formula, symmetry, system, experiment, functional, result
tetragonal LaCoSi, "P4/nmm, tetragonal", "(001) facet, NSP calculation", LaCoSi (P4/nmm): work function = 2.7 eV, PBE, work function φ 2.31 eV
α-LaB3O6, -, -, -, r2SCAN, calculated smallest direct gap 5.47 eV
cubic PbCl2, "Fm-3m, cubic", -, PbCl2 (Pnma): volume = 25.91 Å³/atom (diffraction), r2SCAN+rVV10, volume 28.1 Å³/atom
cubic LaB6, "Pm-3m, cubic", -, volume = 10.26 Å³/atom (diffraction), r2SCAN, volume 10.2 Å³/atom
O1-LiTiS2, -, -, -, r2SCAN+rVV10, E_f -1.65 eV atom⁻¹
Sr–V_O pair (threefold O site) in 6-nm-thick HfO2 on 3-nm-thick SiO2, -, -, -, "VASP (PBEsol, Makov-Payne)", binding energy (BE) 1.79 eV; MW 3.15 V; common logarithm of the retention lifetime in seconds 4.63; log₁₀ of the erasing time in s -2.66
"Si: the Si(001) surface with 3 O and 3 H added, structure f49647", -, -, -, our DFT code (PBEsol), net change in energy since the start -0.21 eV
rhombohedral CsI3, "R-3m, rhombohedral", -, CsI3 (Pnma): band gap = 1.79 eV (single crystal), HSE06, calculated E_g 2.42 eV
rhombohedral Tb5Al4C6H2, "R3m, rhombohedral", -, -, r2SCAN, volume 14.0 Å³/atom
monoclinic ScNbO4, "C2/m, monoclinic", -, -, r2SCAN, E_f -3.34 eV atom⁻¹
"GaInSb2 strained by +0% and capped with AlInAs2, cation layer first", -, -, -, PBEsol, barrier strain magnitude 7.39 %
orthorhombic LuYNi, "Pnma, orthorhombic", -, -, r2SCAN, calculated E_g 0.00 eV
cubic Gd2Ir6B, "Fm-3m, cubic", -, -, r2SCAN, crystallographic density D_x 17.56 g/cc; E_hull (compound itself excluded from the hull) 31 meV/atom; cohesive energy (E_coh) 6.97 eV atom⁻¹; electronic density of states at the Fermi level N(E_F) 0.41 per eV per atom
−1% strained Ag3Pd/Ag(111) surface at 150 °C, -, -, -, RPBE harmonic vibrations, adsorbate–substrate stretch frequency of on-top CO 402 cm⁻¹
0.95 µm AlGa3As4 film with a doping density of 1 × 10^15 cm^-3, -, -, -, PBEsol, ΔE_f relative to the binaries 3.4 meV/atom
tetragonal KBe4P3, "P4/mmm, tetragonal", -, -, r2SCAN+rVV10, crystallographic density D_x 2.25 g/cc; E_hull (compound itself excluded from the hull) -48 meV/atom; cohesive energy (E_coh) 3.86 eV atom⁻¹
monoclinic Mg3GaP3, "P21/c, monoclinic", -, -, r2SCAN, volume 21.6 Å³/atom
corundum-type Rh2O3, -, -, -, r2SCAN, K_0 251 GPa
cubic Ra3BiN, "Pm-3m, cubic", -, -, r2SCAN+rVV10, crystallographic density D_x 8.11 g/cc; cohesive energy (E_coh) 3.28 eV atom⁻¹; electronic density of states at the Fermi level N(E_F) 0.078 per eV per atom
tetragonal Au2Be, "I4/mcm, tetragonal", (101) facet, -, PBE, surface energy per unit area 0.98 J/m²
cubic Cs2BeGeO4, "F-43m, cubic", -, -, r2SCAN, net magnetization 0.00 Bohr magnetons per atom
SrPd2As2, I4/mmm, -, -, r2SCAN, volume 19.9 Å³/atom
monoclinic BiSCl, "P21/m, monoclinic", (100) facet, -, r2SCAN+rVV10, surface energy per unit area 0.21 J/m²
"3C-AlGaN2 (thickness 10 µm, doping 1e16 cm⁻³)", -, -, -, "PBE bands corrected to HSE06 with PBE electron-phonon scattering, in energy-diffusion and device equations", breakdown voltage (BV) 1990 V